First-principles data

Ni2WTi3 in P4/mmm, no. 123, in the unit cell of Ti3WIr2 | vdW-DF-cx | calculated band gap 0.00 eV
NbScO4 in C2/m, no. 12 | r²SCAN | mean electron effective mass 1.03 m_e
ZnNbTi in Imm2, no. 44 | LDA (remark: doubtful: it includes the strain energy of another functional's geometry) | formation energy -0.05 eV/atom
AgY2RbS4 in P-6m2, no. 187 | PBEsol+SOC | calculated smallest direct gap 2.215 eV
PdCl4 in I41md | GGA-PBEsol | volume 21.8 Å³/atom
Ga3Sc6CdMg2 in Cmmm, no. 65 | r²SCAN | lowest optical phonon at the zone centre (negative if imaginary) 52.21 cm⁻¹
Pb5SSeTe3 in R3m | PET-MAD-S 1.6 (machine-learned potential) | shear modulus (Hill average) 22.57 GPa | Young's modulus (Hill average) 57.71 GPa | Poisson's ratio (Hill average) 0.278 | longitudinal speed of sound in a polycrystal 3.054 km/s | transverse speed of sound in a polycrystal 1.693 km/s | elastic Debye temperature 176.4 K
ordered In0.75Al0.25As in I-42m, no. 121 | r²SCAN (remark: without LO-TO splitting) | highest zone-center phonon frequency 341 cm-1
TiHf2Se3S3 in P1, no. 1, P = 1.5 GPa | r2SCAN+D3(BJ) | volume 21.9 Å³/atom
ZnMnLa6N2 in I4/mmm, no. 139, (110)-plane biaxial strain: -2.4% | vdW-DF2 | net magnetic moment 0.32 μB/atom
Zr4PtAu in P4/mmm | r²SCAN | density of states within about 0.4 eV of the Fermi level 0.602 states/eV per atom | highest zone-centre vibration of the computed cell 233.7 cm⁻¹
SnHgAg2S2TeSe in P1, no. 1 | MACE-MPA-0 (machine-learned potential) (remark: without LO-TO splitting) | highest zone-center phonon frequency 277 cm-1
AuPtCa2N in P4/mmm, no. 123 | HSE06 | calculated band gap 0.00 eV
AlAgRb2Cl6 in Fm-3m, no. 225 | SevenNet-l3i5 (machine-learned potential) | formation energy -1.55 eV/atom
ordered Rb2S0.5Se0.5 in P4/mmm, no. 123, (001)-plane biaxial strain: -0.5% | vdW-DF-cx | calculated smallest direct gap 1.997 eV
SnGeSi4 in I-4m2, no. 119, (001)-plane biaxial strain: -2.25% | GFN1-xTB (tight binding) | volume 23.3 Å³/atom
V2CdMgO7 in C2, no. 5 | evGW0@r2SCAN | calculated band gap 5.41 eV
ZrMg3 in P4/mmm, no. 123 | rSCAN | volume 22.1 Å³/atom
SnCd4S5 in I4/mmm, no. 139, in the unit cell of Pb4SnS5 | LDA | density of states within about 0.2 eV of the Fermi level 0.101 states/eV per atom
Au2InSb in Pm, no. 6, uniaxial strain ε = -1.5% along [010] | HSE06 (remark: doubtful: it relaxed to a cell whose proportions differ from the given one's by over 8%) | calculated band gap 0.00 eV
B2PAs in P-4m2, +0.75% biaxial strain in the (100) plane | PET-OMat-S (machine-learned potential) | volume 13.0 Å³/atom
fcc Pd, (111)-plane biaxial strain: +0.75% | optB86b-vdW | density of states within about 0.2 eV of the Fermi level 2.261 states/eV per atom | mean Fermi velocity 2.859 10⁵ m/s | Drude plasma energy (mean over directions) 7.224 eV | Drude plasma energy (in the basal plane) 7.130 eV | Drude plasma energy (along c) 7.408 eV | resistivity times mean free path, ρλ (mean over directions) 4.192 10⁻¹⁶ Ω m²; vs lab value: unstrained Pd (Fm-3m): plasma energy 6.5 eV (crystalline, Drude fit), plasma energy 5.46 eV (Drude fit by eye to infrared optical constants)
CuCa2SrN in P4/mmm, no. 123 | LAK | volume 25.0 Å³/atom
InCaP in P3m1, no. 156 | N12 | mean electron effective mass 0.34 m_e
PtZn2SrGe in I4mm, no. 107 | PET-OMat-S (machine-learned potential) | shear modulus (Hill average) 25.21 GPa | Young's modulus (Hill average) 67.46 GPa | elastic constant C11 105.0 GPa | elastic constant C12 33.37 GPa | elastic constant C13 60.84 GPa | elastic constant C33 114.4 GPa
Al2GaIn2Sb5 in R3m, no. 160, P = 1 GPa | r²SCAN | change in volume -1.904 %
MgAgCa2 in Amm2, no. 38 | r²SCAN | volume 29.8 Å³/atom
Ru3NbTaHf in P4mm, no. 99 | HSE12 | calculated band gap 0.00 eV
ordered AlAs0.2Sb0.8 in I-4m2, no. 119 | GGA-PBEsol | formation energy -0.16 eV/atom
LaPdP in P-6m2 | PET-OMAD-S (machine-learned potential) | bulk modulus 107 GPa
K2RbOBr in P4/mmm | r²SCAN | lowest optical phonon at the zone centre (negative if imaginary) 31.69 cm⁻¹
Zr4TiNb3Ge4 in I-42m | r2SCAN+SOC | density of states within about 0.4 eV of the Fermi level 0.515 states/eV per atom